Within r2SCAN, NiMnSe2 (C2) is found to have a ΔEf of -0.6 eV atom⁻¹. Within r2SCAN linear response, tetragonal LaFeN2 (#122) is found to have a magnon band width W_mag (linear-response method) of 192 meV, a Weiss constant θ from linear-response Jij of -1618 K and a spin-wave velocity vsw from linear-response theory of 57.9 km/s. tetragonal Sr2TiReO6 (#87) was studied in HSE06, where its Eg (HSE06) equals 0.85 eV. Within r2SCAN, NaAgF2 (P63/mmc) is found to have a ΔEf of -2.1 eV atom⁻¹. Within r2SCAN+U, LiMn3O4 (C2/m) is found to have a ΔEf of -2.0 eV atom⁻¹. monoclinic CdMnCrO4 (#15) was studied in r2SCAN+U, where its ΔEf equals -2.0 eV atom⁻¹. Experimentally, VO2 (P21/c) has a volume of 9.79 Å³/atom (diffraction). Within r2SCAN+U, hexagonal vanadium(IV) oxide (#176) is found to have a volume of 20 Å3/atom. Within derived from a Pourbaix diagram (r2SCAN+U, with tabulated energies of ions and oxides), monoclinic Bi2Mn3O9 (#10) is found to have a worst-case Pourbaix instability ΔG_pbx normalised per manganese atom (pH = 14, E = 0.6 to 1.5 V) of 1.14 eV. Within r2SCAN, triclinic K9Rh2O9 (#1) is found to have a site magnetic moment (max.) of 1.64 μB and a saturation magnetic polarisation Js of 0.22 T. Within r2SCAN+U, Tl3NiF5 (Pmm2) is found to have a mass density of 8.16 g/cm^3 and an energy relative to the most stable decomposition products of 13 meV atom⁻¹. monoclinic NaTlBaO3 (#15) was studied in r2SCAN+rVV10, where its G equals 37 GPa and its Young's modulus equals 96 GPa. Within r2SCAN, NiSiP2 (P-1) is found to have a ΔEf of -0.3 eV atom⁻¹. monoclinic ReGeAs (#11) was studied in r2SCAN, where its volume equals 16 Å3/atom. Within r2SCAN+rVV10, rhombohedral Th3Sn2Se8 (#166) is found to have a net magnetic moment μ of 0.0 Bohr magnetons per atom. monoclinic Rb4Ni3F12 (#10) was studied in r2SCAN+U, where its mass density equals 4.11 g/cm^3 and its energy relative to the most stable decomposition products equals 30 meV atom⁻¹. Within PBEsol, hexagonal Y2Co3Sn (#194) is found to have a volume of 17 Å3/atom. monoclinic Ac4Te5Se (#11) was studied in HSE06, where its theoretical E_gap equals 1.0 eV. BaOs4B4 (P42/n) was studied in r2SCAN, where its volume equals 13 Å3/atom. MnFe3N4 (I-42m) was studied in r2SCAN, where its net magnetic moment μ equals 0.1 Bohr magnetons per atom. POI3 (P21/m) was studied in HSE06, where its theoretical E_gap equals 2.5 eV. In the lab, K2Cu2GeS4 (monoclinic) shows a band gap of 2.3 eV (single crystal). Within HSE06, K2Cu2GeS4 (I222) is found to have a theoretical E_gap of 2.2 eV. Within PBE, Ta5Al3B (P63/mcm) is found to have a mass density of 11.63 g/cm^3, an energy relative to the most stable decomposition products of -2 meV atom⁻¹, a cohesive energy of 6.75 eV atom⁻¹ and a N(EF) of 0.27 per eV per atom. monoclinic LiCrGe2O6 (#15) was studied in r2SCAN+U, where its net magnetic moment μ equals 0.0 Bohr magnetons per atom. Within r2SCAN, monoclinic CuNi(TeO3)2 (#14) is found to have a ΔEf of -1.0 eV atom⁻¹. Within a test of r2SCAN+U's magnetic order (no splitting calculated), monoclinic molybdenum(V) oxide (#11) is found to have a mean altermagnetic spin-splitting energy calculated with the HSE06 hybrid functional of 0.000 eV. Within r2SCAN, Tm2Ir2H3 (Im-3m) is found to have a ΔEf of -0.7 eV atom⁻¹. tetragonal MnB2O4 (#82) was studied in r2SCAN+U+rVV10, where its volume equals 9 Å3/atom. Hf5Rh4Au2Sn6 (Cm) was studied in r2SCAN, where its N(EF) equals 0.67 per eV per atom. In experiments on CeNi9Si4 (I4/mcm), the volume is 12.59 Å³/atom (diffraction). tetragonal CeNi9Si4 (#140) (compare: elements) was studied in PBE, where its PBE-optimized volume equals 12.50 Å3/atom, its formation energy (DFT-PBE) equals -0.582 eV atom⁻¹ and its highest PBE-calculated magnetic moment on any atom equals 0.00 μB. triclinic CsNa3Th2F12 (#2) was studied in r2SCAN, where its volume equals 16 Å3/atom. tetragonal CsNaH2 (#129) was studied in an optimally tuned hybrid (PBE-based, with a spin-orbit correction), where its theoretical difference between the minimum direct gap and the fundamental gap with the optimally tuned hybrid functional equals 0.35 eV. Within r2SCAN, trigonal RbYP2O6 (#163) is found to have a mass density of 3.51 g/cm^3, an energy relative to the most stable decomposition products of 48 meV atom⁻¹ and a cohesive energy of 5.68 eV atom⁻¹.